Calculated properties

Q: What does PET-OMat-S (machine-learned potential) give for half-Heusler BiCoZr?
A: The formation enthalpy is -0.42 eV/atom.

Q: What does HSE06+D3(BJ) give for delafossite InCuO2 (11-20) (5.0 Å film)?
A: The calculated bandgap energy is 1.36 eV.

Q: What does PBE give for AuPt3 (001) [C2/c] (6.9 Å film)?
A: The electronic density of states near the Fermi level (within about 0.2 eV) is 1.593 states/eV per atom.

Task: estimate the r2SCAN result for the (010) surface of GaAl4As5 [Cm] (4.0 Å film).
Answer: electron affinity χ 3.62 eV

Task: estimate the LDA result for Pb incorporated on the In sublattice in InScYN3 [P3m1] (1 in 4) (remark: doubtful: it includes the strain energy of another functional's geometry).
Answer: substitutional energy 2.42 eV

Q: What does PBE give for Ga2CO [R3m]?
A: The electronic density of states near the Fermi level (within about 0.4 eV) is 0.110 states/eV per atom.

Measurements on FeSe (P4/nmm) find a work function of 5.05 eV (on the (001) face, by laser photoemission, on a cleaved crystal).
Q: What does RPBE give for an atomically thin sheet of FeSe [P4/nmm] (1 layer) (remark: doubtful)?
A: The work function φ is 4.24 eV.

Task: estimate the LDA result for Al incorporated on the Ge sublattice (next to 2 Ge, 2 Pd and 4 Pt) in PdPt3Ge2Si2 [Pm] (12.5% Al).
Answer: electronic density of states near the Fermi level (within about 0.4 eV) 0.257 states/eV per atom